DFT results

CdN2Si in Pna21 was studied in HSE06+D3, where its total magnetic moment per atom equals 0.00 Bohr magnetons per atom.
Within DFT-HSE06, β-Li3N in P63/mmc is found to have a volume per atom of 8.3 Å3/atom. As measured, Li3N (P6/mmm) has a volume of 11.36 Å³/atom (diffraction).
Within DFT-r2SCAN, the AlBiO6PbTi(11-20) surface in R3m is found to have a VBM depth below vacuum of 4.86 eV.
the fluorite-type NiSi2(110) surface was studied in RPBE, where its oxygen adsorption energy calculated with the RPBE functional equals -1.03 eV, its CO adsorption energy (RPBE) equals -0.93 eV and its RPBE adsorption energy difference ΔE_O − ΔE_CO equals -0.10 eV.
Within DFT-r2SCAN, intermetallic Co2BeAl in Fm-3m is found to have a modulus of elasticity in shear of 132 GPa and a Young modulus of 325 GPa.
the nickel sulfide NiS in Cmcm was studied in DFT-r2SCAN, where its bulk modulus B0 equals 110 GPa. Measurements on NiS (NiAs type, P63/mmc) find a bulk modulus of 156 GPa (diamond-anvil powder XRD).
Within DFT-r2SCAN, Sb3Se2Ta12 in Cmmm (remark: the magnetic order is undecided) is found to have a maximum on-site magnetic moment of 0.44 μ_B, a net magnetization of 0.00 T, an abs(P(EF)) of 0.00 % and an energetic preference for ferromagnetism over the lowest-lying alternative ordering of 0.0 meV per magnetic atom.
the barium indium oxide Ba2In2O5 in Ama2 was studied in r2SCAN+U, where its bulk modulus B0 equals 102 GPa.
the zirconium tin germanide Zr10Sn3Ge4 in P31m (NSP calculation) was studied in DFT-r2SCAN, where its enthalpy of formation equals -0.77 eV/atom.
Ti3CuC2 in P63/mmc was studied in DFT-r2SCAN, where its calculated VBM–CBM gap equals 0.00 eV.
Pr2PtS5 in Pbam was studied in DFT-r2SCAN (remark: 4f moments left out), where its total magnetic moment per atom equals 0.00 Bohr magnetons per atom.
Within DFT-r2SCAN, Lu3Y3NiCuGe4 in P2/c (remark: the magnetic order is undecided) is found to have a maximum on-site magnetic moment of 0.14 μ_B, a net magnetization of 0.07 T and an abs(P(EF)) of 17 %.
Within DFT-r2SCAN, RbNbTeO6 in Imma is found to have an enthalpy of formation of -2.06 eV/atom.
Within DFT-r2SCAN, C2O2Ti3Zn in P-3m1 is found to have a volume per atom of 11.2 Å3/atom.
Within DFT-r2SCAN, ordered Cs1.5K0.5LiPO4 in P1 is found to have a volume per atom of 15.9 Å3/atom.
the sodium magnesium indium telluride NaMg2InTe4 in I-42m was studied in DFT-HSE06, where its calculated VBM–CBM gap equals 2.67 eV.